Simulation summary

Task: estimate the WC result for rock-salt LiCl.
Answer: calculated band gap E_g 6.35 eV
In the lab, it shows a band gap of 9.4 eV (NaCl structure).

Task: estimate the DFT (PBEsol) result for NaTlO2 (R-3m) (at 4.5 GPa).
Answer: calculated band gap E_g 0.74 eV

Task: estimate the HSE06@PBE result for zinc-blende AlP.
Answer: calculated band gap E_g 2.30 eV
When it is measured, the band gap is 2.4 eV (cubic, 298 K).

Q: What does SCC-DFTB (tight binding) give for diamond (C) (at 16 GPa)?
A: The calculated band gap E_g is 7.13 eV.
When C (diamond, Fd-3m) is measured, the band gap is 5.47 eV (undoped).

Q: What does DFT (r2SCAN) give for HfZrCO (P4/mmm, No. 123) (on the lattice of HfZrCN)?
A: The calculated band gap E_g is 0.00 eV.

Q: What does DFT (PBEsol) give for WGe (P6̄m2, No. 187)?
A: The calculated band gap E_g is 0.00 eV.

Q: What does HSE06@PBE give for rock-salt LiF?
A: The calculated band gap E_g is 11.43 eV.
Experiment gives it a band gap of 14.0 eV (rock-salt, approximate).

Task: estimate the GW (G₀W₀@PBE) result for AlBP₂ (P4̄m2, No. 115).
Answer: calculated band gap E_g 1.33 eV

Q: What does DFT (r2SCAN) give for TiTa₂NbN₄ (I4̄m2, No. 119)?
A: The calculated band gap E_g is 0.00 eV.

Task: estimate the DFT (PBEsol) result for NiCuAl₂ (P6̄m2, No. 187).
Answer: calculated band gap E_g 0.00 eV

Task: estimate the WC result for ZrWAlC (P6₃mc, No. 186).
Answer: calculated band gap E_g 0.00 eV

Task: estimate the HSEsol result for orthorhombic SiS2 (Ibam) (+3.6% uniaxial strain along [100]).
Answer: calculated band gap E_g 3.74 eV

Task: estimate the DFT (r2SCAN) result for zinc-blende ZnS (F4̄3m, No. 216) (+1.6% biaxial strain in the (001) plane, other dimensions held).
Answer: calculated band gap E_g 2.53 eV
Measurements on unstrained ZnS (sphalerite, F-43m) find a band gap of 3.6 eV.

Task: estimate the DFT-LDA result for ordered BeTe₀.₅Se₀.₅ (P4̄m2, No. 115).
Answer: calculated band gap E_g 1.63 eV

Q: What does PBE0@PBE give for marcasite-type RuAs₂ (-1% biaxial strain in the (001) plane)?
A: The calculated band gap E_g is 1.51 eV.
When unstrained RuAs2 (Pnnm) is measured, the band gap is 0.69 eV (powder, temperature-dependent resistivity).

Task: estimate the GW (G₀W₀@PBEsol) result for zinc-blende CdTe (F-43m) (-0.5% biaxial strain in the (110) plane).
Answer: calculated band gap E_g 1.32 eV
When unstrained CdTe (zincblende, F-43m) is measured, the band gap is 1.43 eV (298 K).